DFT results

Calculations on NaLiSnO₃ in C2 with SevenNet-0 (machine-learned potential) yield an average volume per atom of 14 Å³/atom. With HSE06, we obtain for AgLa₂Y in I-4m2 an average volume per atom of 31 Å³/atom. With PET-OMat-S (machine-learned potential), we obtain for Ga₃AlN₂P₂ in P3m1 a bulk modulus B of 98 GPa. With AM05, we obtain for Ga3AsSb2 in Pmm2 a computed band-gap energy of 0.0 eV. Calculations on γ-Si3N4 in Fd-3m with r2SCAN+D3(BJ) yield an εs of 12. In the lab, Si3N4 (amorphous) shows a static permittivity of 7 (low-frequency). Calculations on Ruddlesden-Popper Sr₃Fe₂O₆ in I4/mmm with PET-OMat-S (machine-learned potential) (remark: not the ground state; without LO-TO splitting) yield a highest Γ-point phonon frequency of 626 cm⁻¹. With HSE06, we obtain for Cu2MgSiS4 in I-42m (on the lattice of Cu2CdSiS4) a computed direct band gap of 2.852 eV. When unstrained Cu2MgSiS4 (Pmn21) is measured, the band gap is 3.2 eV (powder, UV/Vis/NIR diffuse reflectance). With BEEF-vdW, we obtain for K₂BrI in R-3m (remark: without LO-TO splitting) a highest Γ-point phonon frequency of 130 cm⁻¹.